Calculated properties

| Formula | Space group | Case | measured | Theory | Remark | Result |
|---|---|---|---|---|---|---|
| Ag2HgSiS3Te | Cm | (010) surface, 11.9 Å film | - | vdW-DF3-opt1 | - | calculated energy gap 0.9 eV |
| HfZr2TiN4 | C2/m | - | - | HSE06 | - | mean density of states in a window of roughly ±0.4 eV centred on E_F 0.315 states/eV per atom |
| BaPb2SrO4 | Cmmm | - | - | PBEsol | doubtful | average electron effective mass 0.12 m_0 |
| ordered Sb2Se0.5Te2.5 | Imm2, #44 | (100) surface plane, film thickness 8.7 Å | - | SCAN+rVV10 | - | mean density of states in a window of roughly ±0.2 eV centred on E_F 0.358 states/eV per atom |
| titanium vanadium oxide TiVO4 | C2/m, #12 | - | - | PET-OMat-S (machine-learned potential) | - | incompressibility 161 GPa |
| Mg2ZnV2O8 | C2/m | - | - | SOGGA11 | - | E_f -2.0 eV/atom |
| calcium copper arsenide CaCu6As2 | P4/mmm, #123 | neutral interstitial boron (B_i), pure-element reservoirs, 36-atom supercell | - | r2SCAN+SOC | doubtful: it includes the strain energy of another functional's geometry | formation enthalpy 1.7 eV |
| intermetallic Ir8Pt | I4/mmm, #139 | neutral iridium monovacancy (V_Ir) (next to 11 Ir and 1 Pt), supercell size: 27 atoms, chemical potential limit: Ir-rich | - | vdW-DF2 | doubtful: it includes the strain energy of another functional's geometry | formation enthalpy 0.0 eV |
| scandium telluride Sc8Te | P-62m, #189 | neutral scandium monovacancy (V_Sc) (11-fold site), supercell size: 27 atoms, chemical potential limit: Sc-rich | - | r2SCAN | - | formation enthalpy 2.0 eV |
| ordered BaAu3Si0.5Ge0.5 | P4mm, #99 | - | - | r2SCAN+D3(BJ) | - | mean density of states in a window of roughly ±0.4 eV centred on E_F 0.399 states/eV per atom |
| ordered Mg0.5Cd0.25Zn0.25Te | R3m, #160 | (11-20) surface plane, film thickness 9.0 Å | - | HISS | - | calculated min. direct gap 3.151 eV |
| Al2S3 (aluminum sulfide) | C2/m, #12 | (100) surface plane, film thickness 7.4 Å | bulk Al2S3 (wurtzite): band gap = 4.1 eV (298 K) | PBEsol | - | calculated energy gap 1.6 eV |
| Cu2MnSiS4 | I-42m, #121 | - | - | r2SCAN | - | incompressibility 83 GPa |
| titanium tin tantalum selenide TiSn2TaSe8 | C2/m, #12 | neutral interstitial tin (Sn_i), cell size N_atoms = 24 | - | rVV10 | - | mean density of states in a window of roughly ±0.4 eV centred on E_F 0.452 states/eV per atom |
| intermetallic ScAu4 | I4/m, #87 | (001) surface plane, film thickness 8.1 Å | - | PBEsol | - | work function φ 4.4 eV |
| intermetallic ZrAu2Al2 | - | (100)-oriented film, thickness ≈ 8 Å, In substituted for the outermost Al | - | r2SCAN | doubtful: the cells may differ in a second way, such as a distortion that only some of them made, so their differences needn't come from the stated change | mean density of states in a window of roughly ±0.2 eV centred on E_F 0.510 states/eV per atom |
| BaCuAg2In | I4mm | - | - | PET-OMat-S (machine-learned potential) | - | average volume per atom 25 Å^3/atom |
| intermetallic Sc4RhAu2Ag | R-3m, #166 | (11-20) surface plane, film thickness 11.8 Å | - | HSE03 | - | calculated energy gap 0.0 eV |
| barium niobium rhodium oxide BaNbRhO6 | P312, #149 | (11-20) surface plane, film thickness 7.9 Å | - | PBEsol | - | net spin moment 0.1 μB per atom |
| intermetallic Co2PtCu2Al3 | Pmm2, #25 | - | - | r2SCAN | - | mean density of states in a window of roughly ±0.4 eV centred on E_F 0.448 states/eV per atom |
| calcium palladium copper phosphide Ca2Pd2Cu4P5 | I4/mmm, #139 | neutral calcium monovacancy (V_Ca), pure-element reservoirs, 26-atom supercell | - | MS0 | doubtful: it includes the strain energy of another functional's geometry | formation enthalpy 3.0 eV |
| tetradymite-type Bi2Se2Te | - | germanium dopant on a selenium site (Ge_Se), substituted fraction x = 1/14 | - | LDA | doubtful: it includes the strain energy of another functional's geometry | substitution energy E_sub 1.7 eV |
| CsAuTeSe2 | C2/c, #15 | (001) surface plane, film thickness 14.5 Å | - | HSE06 | - | average nearest-neighbor distance ⟨d_NN⟩ 2.687 Å; height difference between the highest and lowest nuclei in the film 14.40 Å; separation of the closest pair of atoms 2.412 Å |
| PbGe3Se4 | Pm, #6 | - | - | HISS+SOC | doubtful: it includes the strain energy of another functional's geometry | ΔH_mix relative to GeSe (R-3m) and PbSe (R-3m) 28.40 meV/atom |
| CsKO8Cl2 | R-3m | - | - | HSE06 | - | average volume per atom 18 Å^3/atom |
| intermetallic TiIrZn2 | F-43m, #216 | (110) surface plane, film thickness 6.5 Å | - | PBEsol | doubtful: the cell's symmetry or starting geometry may have kept it from a lower structure | mean density of states in a window of roughly ±0.2 eV centred on E_F 0.818 states/eV per atom |
| Cs2HfBr4ClI | I4mm, #107 | - | - | PET-OMat-S+D3(BJ) (machine-learned potential) | - | E_f -2.0 eV/atom |
| YPd2Si2 | - | (100) film, about 8 Å thick, with Ni for the outermost Pd | - | HSE06 | doubtful | mean density of states in a window of roughly ±0.2 eV centred on E_F 0.435 states/eV per atom |
| AlSiCN | P3m1, #156 | (11-20) surface plane, film thickness 7.7 Å | - | HSE06 | - | ionization energy 5.7 eV |
| L10 AuCu | - | (101) surface plane, film thickness 6.6 Å | - | r2SCAN+SOC | doubtful: it includes the strain energy of another functional's geometry | specific surface energy 1.2 J m⁻² |
| tetragonal scheelite bismuth vanadate | - | - | BiVO4 (Pbcn): volume = 13.51 Å³/atom (diffraction) | LDA | - | average volume per atom 12 Å^3/atom |
| barium copper bismuth selenide BaCuBiSe3 | P2_1/m, #11 | - | - | PBEsol | - | average electron effective mass 0.26 m_0 |